| compound | symmetry | functional | remark | magnetic moment per atom [μB per atom] | experiment |
|---|---|---|---|---|---|
| pyrite FeS2 | Pa-3, cubic | LAK | in its own antiferromagnetic order | 0.00 | - |
| EuB6 | Pm-3m | PBE+D3 | - | 0.97 | saturation moment per atom 1 μB (cubic hexaboride) |